formula & space group & system & functional & volume [Å³ per atom] & measured \\
\hline
Cs2Zn3N2S & P-1 & - & r2SCAN & 25.2 & - \\
rhombohedral Li₄SrTe₃ & No. 166 & - & PBE & 26.8 & - \\
rhombohedral MnFe₂S₄ & No. 160 & - & r²SCAN+rVV10 & 17.7 & - \\
MoN & P-6m2 & no spin & r2SCAN & 10.0 & MoN (P63mc): volume = 10.01 Å³/atom (diffraction) \\
tetragonal CsTl₄F₅ & No. 85 & - & PBE & 25.8 & - \\
Th2Zn17-type Gd₂Fe₁₇ & - & - & r2SCAN & 13.8 & volume = 13.77 Å³/atom (diffraction) \\
triclinic CsPbO(CO₃) & No. 1 & - & r2SCAN & 17.3 & - \\
tetragonal MnCoIrSi & No. 129 & - & r2SCAN & 12.2 & - \\